MgAu$_{2}$O$_{4}$ in I4$_{1}$/a, No. 88 was studied in MACE-MPA-0 (machine-learned potential), where its volume equals 12.5 Å³ per atom.
SrPbLaTaO6 in Cm was studied in DFT-PBEsol, where its volume equals 15.1 Å³ per atom.
Within DFT-r2SCAN, Ni$_{8}$Li$_{3}$Cu in P$\bar{3}$m1, No. 164 is found to have a volume of 10.9 Å³ per atom.
Within DFT-r2SCAN, WRu in R3 is found to have a volume of 15.0 Å³ per atom.
Within MACE-MPA-0 (machine-learned potential), GdSnC in P4/nmm, No. 129 is found to have a volume of 21.3 Å³ per atom.
Within HISS, Nb$_{3}$Ru in Fm$\bar{3}$m, No. 225 (at 5 GPa) is found to have a volume of 16.0 Å³ per atom.
Within rVV10, MoW$_{3}$S$_{8}$ in P$\bar{6}$m2, No. 187 is found to have a volume of 20.1 Å³ per atom.
Sc$_{2}$Co in I4/mcm, No. 140 was studied in BLYP, where its volume equals 19.1 Å³ per atom. As measured, it has a volume of 19.04 Å³/atom (diffraction).
Within PET-OMat-S (machine-learned potential), B5P2AsBiSb in P1 is found to have a volume of 14.9 Å³ per atom.
Within MACE-MPA-0 (machine-learned potential), Ag$_{2}$Al$_{2}$Se$_{2}$TeS in P1, No. 1 (at 4 GPa) is found to have a volume of 23.7 Å³ per atom.
Ta$_{3}$NbW$_{2}$Mo$_{2}$ in Pmm2, No. 25 was studied in DFT-PBEsol, where its volume equals 16.4 Å³ per atom.
Mg$_{2}$CdHgTe$_{4}$ in I$\bar{4}$, No. 82 was studied in DFT-r2SCAN, where its volume equals 34.5 Å³ per atom.
PtPdTe3S in Cm was studied in HSE06+D3(BJ), where its volume equals 21.1 Å³ per atom.
TlAlNAs in R3m was studied in HISS, where its volume equals 18.6 Å³ per atom.
ZnTlAlSe$_{3}$Te in P1, No. 1 was studied in DFT-HSE06, where its volume equals 28.0 Å³ per atom.
Within DFT-HSE06, NbMo$_{2}$Al$_{9}$ in Fmmm, No. 69 is found to have a volume of 15.1 Å³ per atom.
disilver oxide in Imma, No. 74 was studied in DFT-PBEsol, where its volume equals 15.9 Å³ per atom. In the lab, Ag2O (Pn-3m) shows a volume of 17.98 Å³/atom (diffraction).
SiGe in P6$_{3}$mc, No. 186 was studied in DFT-PBEsol, where its volume equals 21.2 Å³ per atom.
LaAl$_{2}$Si$_{2}$ in P$\bar{3}$m1, No. 164 (+1% biaxial strain in the (0001) plane) was studied in HISS, where its volume equals 21.8 Å³ per atom.
CdCl2 in R-3m was studied in rVV10, where its volume equals 25.2 Å³ per atom.
Within DFT (LDA), Ga$_{2}$STe$_{2}$ in Imm2, No. 44 is found to have a volume of 27.2 Å³ per atom.
Within CHGNet 0.3.0 (machine-learned potential), B1 indium monophosphide is found to have a volume of 21.2 Å³ per atom. Measurements on InP (F-43m) find a volume of 25.41 Å³/atom (diffraction).
CsBr2 in C2/m was studied in r2SCAN+D3(BJ)-ATM+SOC, where its volume equals 43.7 Å³ per atom.
Within PET-OMat-S (machine-learned potential), HfZrCu in P4/mmm, No. 123 is found to have a volume of 19.1 Å³ per atom.
Within r2SCAN+rVV10, Ga$_{5}$AlSb$_{5}$As in P3m1, No. 156 is found to have a volume of 27.5 Å³ per atom.
Cu$_{2}$HgSiSeTe$_{3}$ in Cm, No. 8 (-3.6% uniaxial strain along [100]) was studied in DFT-r2SCAN, where its volume equals 26.2 Å³ per atom.
Within DFT-r2SCAN, Cs$_{2}$HfCl$_{4}$Br$_{2}$ in I4/mmm, No. 139 is found to have a volume of 33.7 Å³ per atom.
Within GFN1-xTB (tight binding), silver tetraiodocadmate in I$\bar{4}$2m, No. 121 is found to have a volume of 37.9 Å³ per atom.
Ga2TeS in P63mc (+1.6% biaxial strain in the (0001) plane) was studied in DFT (LDA), where its volume equals 25.3 Å³ per atom.
Within PET-OMAD-S (machine-learned potential), Si$_{3}$Ge$_{3}$N$_{8}$ in Cc, No. 9 is found to have a volume of 11.4 Å³ per atom.
Sn$_{2}$GeSi$_{9}$ in P3m1, No. 156 (-1.2% uniaxial strain along [0001]) was studied in LAK, where its volume equals 22.9 Å³ per atom.
Pb$_{4}$Te$_{2}$Br$_{3}$Cl in Cm, No. 8 was studied in r2SCAN+rVV10, where its volume equals 34.2 Å³ per atom.